MgLa2SnO6 [R-3]
functional: r2SCAN meta-GGA
cell parameter a: 5.706 Å
unit-cell edge length c: 13.71 Å
calculated density: 6.661 g/cm3
average nearest-neighbour interatomic distance: 2.121 Å

In3Al3As4P2 [Cm, no. 8], under an applied pressure of 1 GPa
functional: r2SCAN meta-GGA
cell parameter a: 15.20 Å
lattice parameter b: 4.084 Å
unit-cell edge length c: 9.763 Å
calculated density: 4.486 g/cm3
average nearest-neighbour interatomic distance: 2.449 Å
smallest first-neighbour distance of indium: 2.527 Å

Ni2Ag2In5Bi [P3m1, no. 156], (0001) plane strained biaxially by +1.5%
functional: r2SCAN meta-GGA
cell parameter a: 4.604 Å
unit-cell edge length c: 11.64 Å
calculated density: 8.676 g/cm3
average nearest-neighbour interatomic distance: 2.752 Å
smallest first-neighbour distance of indium: 2.647 Å
distance from indium to the furthest atom in its first coordination sphere: 3.496 Å

Y3MnAl3SiGe [P-6, no. 174], ferromagnetically ordered
functional: DFT (PBEsol)
cell parameter a: 6.858 Å
unit-cell edge length c: 4.170 Å
calculated density: 4.920 g/cm3
average nearest-neighbour interatomic distance: 2.709 Å

Sc3CoIn [P63/mmc], -0.8% uniaxial strain along [1-100]
functional: r2SCAN meta-GGA
cell parameter a: 6.862 Å
unit-cell edge length c: 5.103 Å
calculated density: 4.898 g/cm3
average nearest-neighbour interatomic distance: 2.604 Å
smallest first-neighbour distance of cobalt: 2.458 Å
distance from cobalt to the furthest atom in its first coordination sphere: 2.551 Å

InCuSnS3 [Ama2]
functional: r2SCAN meta-GGA
cell parameter a: 10.41 Å
lattice parameter b: 12.28 Å
unit-cell edge length c: 3.926 Å
calculated density: 5.208 g/cm3
average nearest-neighbour interatomic distance: 2.399 Å

C31H19N3 [Cc, no. 9], (001) plane strained biaxially by -1%
functional: rVV10
cell parameter a: 16.39 Å
lattice parameter b: 13.90 Å
unit-cell edge length c: 9.244 Å
calculated density: 1.372 g/cm3
average nearest-neighbour interatomic distance: 1.169 Å
smallest first-neighbour distance of nitrogen: 1.166 Å

Mg3Al2O6 [R3m, no. 160]
functional: r2SCAN meta-GGA
cell parameter a: 3.137 Å
unit-cell edge length c: 40.39 Å
calculated density: 3.226 g/cm3
average nearest-neighbour interatomic distance: 1.916 Å

Y6AsBi3Sb2 [C2, no. 5], uniaxially strained by +3% along [100]
functional: r2SCAN meta-GGA
cell parameter a: 7.832 Å
lattice parameter b: 13.07 Å
unit-cell edge length c: 7.529 Å
calculated density: 6.768 g/cm3
average nearest-neighbour interatomic distance: 3.046 Å
smallest first-neighbour distance of antimony: 3.089 Å

SrBi2HfO6 [R3, no. 146]
functional: HSE06 hybrid DFT
cell parameter a: 6.005 Å
unit-cell edge length c: 15.21 Å
calculated density: 8.180 g/cm3
average nearest-neighbour interatomic distance: 2.157 Å

C10H2CuF12O4 [P-1, no. 2], under an applied pressure of 4 GPa
functional: r²SCAN+D3(BJ)
cell parameter a: 4.614 Å
unit-cell edge length c: 10.96 Å
calculated density: 2.844 g/cm3
average nearest-neighbour interatomic distance: 1.296 Å
smallest first-neighbour distance of carbon: 1.071 Å
distance from carbon to the furthest atom in its first coordination sphere: 1.529 Å
measured: C10H2CuF12O4 (P-1): a = 5.53, b = 6.038, c = 11.266 Å (248 K, X-ray diffraction, on the paper's own axes)

L10 MnGa [P4/mmm]
functional: DFT (PBEsol)
remark: not the ground state
cell parameter a: 2.779 Å
unit-cell edge length c: 3.302 Å
calculated density: 8.121 g/cm3
average nearest-neighbour interatomic distance: 2.566 Å
smallest first-neighbour distance of manganese: 2.566 Å
distance from manganese to the furthest atom in its first coordination sphere: 2.779 Å

Mg2SiO4 (magnesium orthosilicate) [P-3m1, no. 164], (0001) plane strained biaxially by -2.4%
functional: HSE06 hybrid DFT
cell parameter a: 5.799 Å
unit-cell edge length c: 4.817 Å
calculated density: 3.331 g/cm3
average nearest-neighbour interatomic distance: 1.756 Å
smallest first-neighbour distance of silicon: 1.613 Å
distance from silicon to the furthest atom in its first coordination sphere: 1.648 Å
measured: unstrained Mg2SiO4 (olivine, Pnma): density 3.21 g/cm³

monoclinic FeNbO4 [P2/c]
functional: r2SCAN meta-GGA
cell parameter a: 4.660 Å
lattice parameter b: 5.630 Å
unit-cell edge length c: 4.980 Å
calculated density: 5.408 g/cm3
average nearest-neighbour interatomic distance: 1.918 Å
β angle of the conventional unit cell: 90.64 degrees
measured: a = 4.65, b = 5.616, c = 4.996 Å (monoclinic, ordered wolframite type, powder, 300 K, XRD Rietveld refinement, on the paper's own axes)

C6H15N3O7 [P21], at 1.5 GPa
functional: r²SCAN+D3(BJ)
cell parameter a: 7.300 Å
lattice parameter b: 5.332 Å
calculated density: 1.650 g/cm3
average nearest-neighbour interatomic distance: 1.119 Å
smallest first-neighbour distance of hydrogen: 1.021 Å
ΔV/V: -6.598 %
measured: C6H15N3O7 (P21): a = 7.851, b = 5.441, c = 12.806 Å (X-ray diffraction, on the paper's own axes)

Co3Ga [Fm-3m, no. 225]
functional: r2SCAN meta-GGA
cell parameter a: 5.673 Å
calculated density: 8.966 g/cm3
average nearest-neighbour interatomic distance: 2.457 Å

Sc4TiCd5 [P4/mmm], -0.5% biaxial strain in the (110) plane
functional: DFT (PBEsol)
cell parameter a: 3.448 Å
unit-cell edge length c: 17.14 Å
calculated density: 6.437 g/cm3
average nearest-neighbour interatomic distance: 2.961 Å
smallest first-neighbour distance of cadmium: 2.883 Å
distance from cadmium to the furthest atom in its first coordination sphere: 3.496 Å

C16H10HgN4S4 [C2, no. 5], under an applied pressure of 1 GPa
functional: HSE06+D3
cell parameter a: 22.88 Å
lattice parameter b: 4.831 Å
unit-cell edge length c: 7.934 Å
calculated density: 2.356 g/cm3
average nearest-neighbour interatomic distance: 1.257 Å
smallest first-neighbour distance of sulfur: 1.629 Å
measured: C16H10HgN4S4 (C2): a = 23.066, b = 5.003, c = 8.022 Å (single crystal, 105 K, single-crystal diffraction, on the paper's own axes)

Co2Ag2Ir3 [Cm, no. 8], (001) plane strained biaxially by -0.8%
functional: DFT (PBEsol)
cell parameter a: 9.110 Å
lattice parameter b: 2.671 Å
unit-cell edge length c: 7.879 Å
calculated density: 15.79 g/cm3
average nearest-neighbour interatomic distance: 2.546 Å
smallest first-neighbour distance of iridium: 2.500 Å

Bi3S4 [R-3m, no. 166]
functional: rVV10
cell parameter a: 4.245 Å
unit-cell edge length c: 36.50 Å
calculated density: 6.603 g/cm3
average nearest-neighbour interatomic distance: 2.830 Å

CaBe2Ge2-type YIr2Si2, uniaxially strained by +2.4% along [001]
functional: r2SCAN meta-GGA
cell parameter a: 4.079 Å
unit-cell edge length c: 10.06 Å
calculated density: 10.51 g/cm3
average nearest-neighbour interatomic distance: 2.555 Å
smallest first-neighbour distance of silicon: 2.405 Å
distance from silicon to the furthest atom in its first coordination sphere: 2.428 Å
measured: unstrained YIr2Si2 (P4/nmm): a = 4.094, c = 9.686 Å (powder XRD)

Zr9Pd11 [I4/m], at 16 GPa
functional: r2SCAN meta-GGA
cell parameter a: 10.07 Å
unit-cell edge length c: 6.647 Å
calculated density: 9.819 g/cm3
average nearest-neighbour interatomic distance: 2.707 Å
smallest first-neighbour distance of palladium: 2.676 Å
distance from palladium to the furthest atom in its first coordination sphere: 3.323 Å
measured: Zr9Pd11 (I4/m) at ambient pressure: a = 10.31, c = 6.94 Å

Ta3Sn [Pm-3n, no. 223], uniaxially strained by +2% along [111]
functional: r2SCAN meta-GGA
cell parameter a: 5.306 Å
calculated density: 14.72 g/cm3
average nearest-neighbour interatomic distance: 2.732 Å
smallest first-neighbour distance of tin: 2.966 Å
distance from tin to the furthest atom in its first coordination sphere: 2.967 Å
mean transverse normal strain: -0.821 %
measured: unstrained Ta3Sn (A15, Pm-3n): a = 5.276 Å

PbGeAs2 [I-42d, no. 122]
functional: r2SCAN meta-GGA
cell parameter a: 6.997 Å
unit-cell edge length c: 8.677 Å
calculated density: 6.718 g/cm3
average nearest-neighbour interatomic distance: 2.577 Å
smallest first-neighbour distance of germanium: 2.430 Å
distance from germanium to the furthest atom in its first coordination sphere: 2.430 Å

Sr6Ca6SnSi5 [P-6, no. 174], (0001) plane strained biaxially by +0.75%
functional: r2SCAN meta-GGA
cell parameter a: 8.210 Å
unit-cell edge length c: 9.725 Å
calculated density: 2.999 g/cm3
average nearest-neighbour interatomic distance: 3.211 Å
smallest first-neighbour distance of tin: 3.210 Å
distance from tin to the furthest atom in its first coordination sphere: 3.502 Å

VNi5 [Cmmm, no. 65], uniaxially strained by -1.5% along [001]
functional: r2SCAN meta-GGA
cell parameter a: 3.522 Å
lattice parameter b: 10.47 Å
unit-cell edge length c: 3.480 Å
calculated density: 8.913 g/cm3
average nearest-neighbour interatomic distance: 2.451 Å
smallest first-neighbour distance of nickel: 2.440 Å

In6S7 (hexaindium heptasulfide) [P2_1/m, no. 11], (001) plane strained biaxially by +0.75%
functional: r2SCAN meta-GGA
cell parameter a: 9.238 Å
lattice parameter b: 3.938 Å
unit-cell edge length c: 17.25 Å
calculated density: 4.944 g/cm3
average nearest-neighbour interatomic distance: 2.604 Å
smallest first-neighbour distance of indium: 2.527 Å
measured: In6S7 (P21/m): a = 9.09, b = 3.887 Å (crystal structure determination, on the paper's own axes)

Mg2Cd3AgCu2 [C222, no. 21]
functional: r2SCAN meta-GGA
cell parameter a: 5.833 Å
lattice parameter b: 8.182 Å
unit-cell edge length c: 5.813 Å
calculated density: 7.432 g/cm3
average nearest-neighbour interatomic distance: 2.862 Å

W2Pt4Ni3 [C2/m, no. 12], uniaxially strained by +1.2% along [100]
functional: r2SCAN meta-GGA
cell parameter a: 8.715 Å
lattice parameter b: 3.762 Å
unit-cell edge length c: 7.995 Å
calculated density: 17.77 g/cm3
average nearest-neighbour interatomic distance: 2.602 Å
smallest first-neighbour distance of platinum: 2.588 Å

ordered CdSnP0.5Sb1.5 [C2, no. 5], (001) plane strained biaxially by -1.2%
functional: r2SCAN meta-GGA
cell parameter a: 13.88 Å
lattice parameter b: 6.358 Å
unit-cell edge length c: 6.440 Å
calculated density: 5.583 g/cm3
average nearest-neighbour interatomic distance: 2.652 Å
smallest first-neighbour distance of tin: 2.551 Å

Mg2Co2Ga3 [C2/m, no. 12], (001) plane strained biaxially by -1%
functional: r2SCAN meta-GGA
cell parameter a: 9.266 Å
lattice parameter b: 3.690 Å
unit-cell edge length c: 6.681 Å
calculated density: 5.952 g/cm3
average nearest-neighbour interatomic distance: 2.440 Å
smallest first-neighbour distance of gallium: 2.318 Å

Ga7P5Sb2 [R3m, no. 160], (10-10) plane strained biaxially by +0.75%
functional: DFT (PBEsol)
cell parameter a: 3.969 Å
unit-cell edge length c: 68.95 Å
calculated density: 4.662 g/cm3
average nearest-neighbour interatomic distance: 2.395 Å
smallest first-neighbour distance of phosphorus: 2.347 Å
distance from phosphorus to the furthest atom in its first coordination sphere: 2.419 Å